Simulation summary

hexagonal Na6SbBi (space group P-6m2, no. 187), [1-100] axis strained uniaxially by +0.5% / DFT-PBE / strain energy: 0.070 meV/atom / uniaxial normal stress (compression negative): 0.146 GPa
BiSbSe3, two-dimensional structure, +2.25% in-plane biaxial strain / DFT (LDA) / conduction band minimum below the vacuum level: 5.56 eV
rhombohedral Mn2OSe (space group R-3m, no. 166) / PET-OMat-S (machine-learned potential) / frequency of the lowest Γ-point optical mode (negative values denote imaginary frequencies): 87.79 cm^-1
Ge3SiO8 (space group P2), +1.5% shear strain between [001] and [010] / rigid-ion Morse (force field) / strain energy: 0.553 meV/atom / shear component of the stress tensor: 1.299 GPa
monoclinic AgP2 (space group P21/c, no. 14), under biaxial strain of -1% in the (001) plane / DFT-PBEsol / cell length a: 6.078 Å / b-axis length: 4.970 Å / lattice parameter c: 7.812 Å / density: 5.189 g/cc / average nearest-neighbor distance ⟨dNN⟩: 2.277 Å / shortest center-to-vertex distance in the Ag coordination polyhedron: 2.450 Å [observed: AgP2 (P21/c): a = 6.217, b = 5.059, c = 7.806 Å (on the paper's own axes); unstrained AgP2 (P21/c): density 5.01 g/cm³]
Li2Bi2SO3 (space group Imm2) / PBE+D3(BJ) / frequency of the lowest Γ-point optical mode (negative values denote imaginary frequencies): -87.44 cm^-1
tetragonal PbTiO3 (space group P4mm) / PBEsol+U (remark: doubtful: it includes the strain energy of another functional's geometry) / ΔE (vs. Pm-3m phase): -7.91 meV/atom
MgTe (space group Fm-3m) / AM05 / hole effective mass (harmonic mean over directions): 0.436 mₑ
hexagonal AgBSi (space group P63/mmc, no. 194), external pressure of 5 GPa / DFT-PBEsol / density of states within about 0.2 eV of the Fermi energy: 0.147 states/eV per atom
Hf3Zr2TiN6 (space group Cm), -0.5% uniaxial strain along [100] / DFT-PBE / density of states within about 0.4 eV of the Fermi energy: 0.351 states/eV per atom / strain energy: 0.460 meV/atom / uniaxial normal stress (compression negative): -2.285 GPa
CuPt-ordered In2PAs, [0001] axis strained uniaxially by +1% / DFT-PBEsol / mean ε_trans: -0.225 %
monoclinic AlGaS3 (space group Cc, no. 9), (001) in-plane biaxial strain of +1.5%, no out-of-plane cell relaxation / PBE0@PBE / theoretical direct gap Eg,dir: 4.036 eV
NbTaCSi (space group R3m) / SevenNet-l3i5 (machine-learned potential) / VRH shear modulus G: 81.20 GPa / E_Hill: 211.5 GPa / elastic tensor component C11: 264.9 GPa / elastic tensor component C12: 100.3 GPa / elastic tensor component C13: 153.4 GPa / elastic tensor component C33: 277.4 GPa
InSe, two-dimensional structure, +1% in-plane biaxial strain / DFT-PBE / strain energy: 0.933 meV/atom / avg. in-plane σ2D (tension > 0): 0.619 N/m
trigonal GaInSeS (space group P3m1, no. 156), external pressure of 1 GPa / PBE+D3(BJ) / theoretical E_gap: 0.61 eV
Ni3In2Sb2 (space group Cm), +3% biaxial strain in the (010) plane / DFT-PBE / theoretical E_gap: 0.00 eV
SnSi11 (space group C222), +1.6% biaxial strain in the (001) plane / GFN1-xTB (tight binding) / volume per atom: 17.6 Å³/atom
Pb2CuTeO6 (space group I4/m), -1% biaxial strain in the (001) plane / DFT-PBEsol (remark: doubtful) / electron band mass: 1.96 mₑ
monoclinic Sn4Cu3Au (space group P2/m, no. 10), under biaxial strain of +0.8% in the (001) plane / DFT-PBE / density of states within about 0.2 eV of the Fermi energy: 0.352 states/eV per atom / average in-plane stress (tensile positive): 0.637 GPa
Ga3AlPAs3 (space group Amm2), -0.8% uniaxial strain along [010] / DFT (LDA) / hole effective mass (harmonic mean over directions): 0.147 mₑ / strain energy: 0.527 meV/atom / uniaxial normal stress (compression negative): -0.994 GPa
Ti3SSe5 (space group P3m1) / SevenNet-0 (machine-learned potential) (remark: doubtful: it includes the strain energy of another functional's geometry) / formation energy from the elements: -1.15 eV per atom
rhombohedral PbCdSe2 (space group R-3m, no. 166) / DFT (LDA) / VRH shear modulus G: 29.50 GPa / E_Hill: 77.48 GPa / elastic tensor component C11: 106.6 GPa / elastic tensor component C12: 48.27 GPa / elastic tensor component C13: 54.65 GPa
In6N2As3Sb (space group P3m1) / DFT (LDA) / cell length a: 4.025 Å / lattice parameter c: 20.37 Å / density: 6.179 g/cc / average nearest-neighbor distance ⟨dNN⟩: 2.394 Å / shortest center-to-vertex distance in the In coordination polyhedron: 2.124 Å / longest In bond length in the first coordination shell: 2.623 Å
tetragonal TiHfO4 (space group I-4m2, no. 119), [001] axis strained uniaxially by +2% / DFT-PBEsol / cell length a: 3.854 Å / lattice parameter c: 10.23 Å / density: 6.348 g/cc / average nearest-neighbor distance ⟨dNN⟩: 1.981 Å / shortest center-to-vertex distance in the Ti coordination polyhedron: 1.969 Å / longest Ti bond length in the first coordination shell: 1.985 Å [observed: unstrained TiHfO4 (Pbcn): density 7.21 g/cm³]
triclinic SnGa8GeO16 (space group P-1, no. 2), under biaxial strain of -3% in the (010) plane / DFT-PBEsol / theoretical direct gap Eg,dir: 2.416 eV
tetragonal LiO4I (space group I41/a, no. 88) / GW (G0W0 from PBE) / theoretical E_gap: 4.77 eV
cubic Hf2SrBaO6 (space group Fm-3m, no. 225) / HSE06@PBE / theoretical direct gap Eg,dir: 5.384 eV
tetragonal ZnMgO2 (space group P-4m2, no. 115), under biaxial strain of +1% in the (001) plane / rigid-ion Morse (force field) / strain energy: 0.470 meV/atom / average in-plane stress (tensile positive): 0.613 GPa
trigonal CoGe2 (space group P-3m1, no. 164) / DFT-PBEsol / density of states within about 0.2 eV of the Fermi energy: 0.651 states/eV per atom / highest spin moment of any atom: 0.000 μB
WTi2VO8 (space group Pmmm) / DFT-PBE (remark: doubtful) / highest spin moment of any atom: 1.277 μB
trigonal MoSTe (space group P3m1, no. 156), under biaxial strain of +1.5% in the (0001) plane / PBE+rVV10L / density of states within about 0.4 eV of the Fermi energy: 0.121 states/eV per atom
tetragonal NbZrHf2O8 (space group P-4m2, no. 115), [110] axis strained uniaxially by +0.75% / DFT-PBE / theoretical E_gap: 0.00 eV